DFT results

barium selenide (Fm3̄m), lattice parameters set to BaS values by WC → Poisson's ratio (Hill average) 0.312, longitudinal speed of sound in a polycrystal 4.174 km/s, transverse speed of sound in a polycrystal 2.183 km/s, elastic Debye temperature 228.9 K
Al₂NP (P3m1) by DFT-PBE → Poisson's ratio (Hill average) 0.284, Vickers hardness (empirical estimate) 8.474 GPa, longitudinal speed of sound in a polycrystal 8.310 km/s, transverse speed of sound in a polycrystal 4.564 km/s, elastic Debye temperature 610.9 K
TiSiO4 (F-43m) by DFT-PBE → Poisson's ratio (Hill average) 0.392, longitudinal speed of sound in a polycrystal 8.871 km/s, transverse speed of sound in a polycrystal 3.736 km/s, elastic Debye temperature 456.3 K
Ir3Pd (Pm-3m), on the lattice of Ni3Pd by DFT (r2SCAN) → Poisson's ratio (Hill average) 0.329, longitudinal speed of sound in a polycrystal 7.117 km/s, transverse speed of sound in a polycrystal 3.591 km/s, elastic Debye temperature 527.4 K
zinc-blende GaAs (F-43m) by DFT (LDA) → Poisson's ratio (Hill average) 0.244, Vickers hardness (empirical estimate) 6.935 GPa, longitudinal speed of sound in a polycrystal 4.984 km/s, transverse speed of sound in a polycrystal 2.899 km/s, elastic Debye temperature 341.9 K [experiment: Poisson's ratio 0.24, Knoop hardness 7.5 GPa, longitudinal speed of sound 5.12 km/s, transverse speed of sound 3.35 km/s (300 K), Debye temperature 344 K (zincblende, 300 K)]
Au₂Na (Fd3̄m) by DFT-PBEsol → Poisson's ratio (Hill average) 0.340, longitudinal speed of sound in a polycrystal 3.332 km/s, transverse speed of sound in a polycrystal 1.643 km/s, elastic Debye temperature 203.1 K
K₂AgAlCl₆ (Fm3̄m) by DFT-PBE → Poisson's ratio (Hill average) 0.355, longitudinal speed of sound in a polycrystal 3.878 km/s, transverse speed of sound in a polycrystal 1.841 km/s, elastic Debye temperature 207.9 K
alpha-cesium lead tribromide by revTPSS → Poisson's ratio (Hill average) 0.311, longitudinal speed of sound in a polycrystal 2.626 km/s, transverse speed of sound in a polycrystal 1.374 km/s, elastic Debye temperature 131.4 K
cubic RbPbBr3 (Pm-3m) by revPBE+D3(BJ) → Poisson's ratio (Hill average) 0.308
ScMg₃ (Pm3̄m) by DFT-PBE → Poisson's ratio (Hill average) 0.333
KNbH₃ (Pm3̄m) by PET-OMat-S (machine-learned potential) → Poisson's ratio (Hill average) 0.212, longitudinal speed of sound in a polycrystal 5.586 km/s, transverse speed of sound in a polycrystal 3.377 km/s, elastic Debye temperature 468.5 K
luzonite-type Al₀.₂₅Ga₀.₇₅As by PBEsol+D3 → Poisson's ratio (Hill average) 0.260, Vickers hardness (empirical estimate) 6.303 GPa, longitudinal speed of sound in a polycrystal 5.127 km/s, transverse speed of sound in a polycrystal 2.921 km/s, elastic Debye temperature 341.2 K